Calculated properties

## CaYZn2Ga2 (P-3m1)
DFT-LDA results
remark: doubtful: it includes the strain energy of another functional's geometry
enthalpy of formation: -0.53 eV per atom

## atokite (Pd₃Sn)
DFT (PBEsol) results
K_0: 179 GPa

## As₂S₂Se (Pnnm)
PET-OMAD-S+D3(BJ) (machine-learned potential) results
remark: doubtful
highest Γ-point phonon frequency of the simulation cell: 271.5 cm^-1

## Nb2AlC (P63/mmc), on the lattice of Zr2AlC
HSE06 hybrid DFT results
average DOS within approximately ±0.2 eV of the Fermi level: 0.393 states/eV per atom
G_Hill: 78.66 GPa
Young's modulus (Voigt–Reuss–Hill average): 172.6 GPa
elastic tensor component C11: 182.5 GPa
elastic tensor component C12: 9.62 GPa
elastic tensor component C13: 28.91 GPa
measured: unstrained Nb2AlC (P63/mmc): shear modulus = 117 GPa (polycrystal, ultrasonic speeds of sound), Young's modulus = 286 GPa

## SnGe₄Se₃Te₂ (I4mm), under biaxial strain of -2% in the (110) plane
DFT (PBEsol) results
strain energy: 9.226 meV atom⁻¹
average of the two in-plane principal stresses (tension taken as positive): -3.048 GPa

## As2O3 (R3m), -2% uniaxial strain along [1-100]
rev-vdW-DF2 results
remark: doubtful: it relaxed to a cell whose proportions differ from the given one's by over 8%
strain energy: 2.689 meV atom⁻¹
uniaxial tensile stress (negative in compression): -2.246 GPa

## TaCo₂Al₅ (I4/mmm), at 3 gigapascals
r2SCAN meta-GGA results
cell length a: 3.870 Å
cell length c: 14.13 Å
ρ: 6.808 g/cc
mean nearest-neighbor separation: 2.461 Å
shortest bond length from Ta to its first coordination sphere: 2.736 Å
largest Ta–ligand distance in the first coordination shell: 2.840 Å

## Mn₇Sn (Fm3̄m)
PET-OMat-S (machine-learned potential) results
K_0: 223 GPa

## AuCuSnTe₃ (P2₁/m)
DFT (PBEsol) results
enthalpy of formation: -0.09 eV per atom

## PuGe (Pnma), +1% biaxial strain in the (100) plane
HSE06 hybrid DFT results
average DOS within approximately ±0.2 eV of the Fermi level: 0.304 states/eV per atom
electron spin polarization in an energy window around E_F: 9.89 %
maximum site-projected spin moment: 5.016 μB

## LiScRhPt (F4̄3m)
vdW-DF-C09 results
average DOS within approximately ±0.2 eV of the Fermi level: 0.315 states/eV per atom
mean Fermi speed: 7.909 10⁵ m/s

## Mg4Ir3RhPt4Zn4 (P-43m)
MACE-MPA-0 (machine-learned potential) results
lowest zone-center optical phonon frequency (negative if imaginary): 61.88 cm^-1